{"compound": "wurtzite GaN", "space_group": "P63mc", "system": "+2.25% shear strain between [1-100] and [11-20]", "method": "HISS", "calculated band-gap energy [eV]": 4.2, "observed": "unstrained GaN (wurtzite, P63mc): band gap 3.4 eV (optical)"}
{"compound": "Ba₃Sc₂Cu₂O₅S₂", "space_group": "I4/mmm, No. 139", "system": "-2.25% strain along the [001] axis, no transverse cell relaxation", "method": "MACE-MPA-0 (machine-learned potential)", "E_strained − E_unstrained [meV per atom]": 2.586, "σ_uniaxial (tensile > 0) [GPa]": -2.195}
{"compound": "Ti₂MoC", "space_group": "C2/m, No. 12", "system": "with the lattice vectors of Ti₂NbC", "method": "DFT-PBEsol", "lowest zone-centre optic mode frequency (negative when imaginary) [cm-1]": 89.56}
{"compound": "Hf₂ZrTiSe₈", "space_group": "P3m1, No. 156", "method": "r2SCAN+D3(BJ)", "lowest zone-centre optic mode frequency (negative when imaginary) [cm-1]": 16.06}
{"compound": "Hf₂ZrGeO₈", "space_group": "I-4, No. 82", "method": "DFT-r2SCAN", "cell volume per atom [A^3/atom]": 11}
{"compound": "Sc₂MoGa₃", "space_group": "R-3m, No. 166", "method": "DFT-PBEsol", "cell volume per atom [A^3/atom]": 17}
{"compound": "In₃NO₃", "space_group": "R-3m, No. 166", "method": "DFT-HSE06", "calculated smallest direct gap [eV]": 1.360}
{"compound": "Mg₂BeZn₃Te₆", "space_group": "P3m1, No. 156", "method": "DFT-r2SCAN", "electron effective mass m* [m0]": 0.15}
{"compound": "Hf2TaNbGe2", "space_group": "Immm", "system": "+4.5% shear strain between [001] and [010]", "method": "HSEsol+SOC", "DOS near E_F (about ±0.2 eV) [states/eV per atom]": 0.349}
{"compound": "CoIrAg", "space_group": "I4mm, No. 107", "system": "with the lattice vectors of CoNiAg", "method": "WC", "total magnetic moment per atom [Bohr magnetons per atom]": 0.4}
{"compound": "CsCl-type RhZn", "method": "DFT-r2SCAN", "DOS near E_F (about ±0.2 eV) [states/eV per atom]": 0.579, "Fermi-surface average of v_F [10⁵ m/s]": 6.074, "polarization-averaged intraband plasma energy [eV]": 7.294, "(ρλ)_avg over directions [10⁻¹⁶ Ω m²]": 7.341}
{"compound": "CdLaY", "space_group": "Cmcm", "method": "revTPSS", "DOS near E_F (about ±0.2 eV) [states/eV per atom]": 0.948}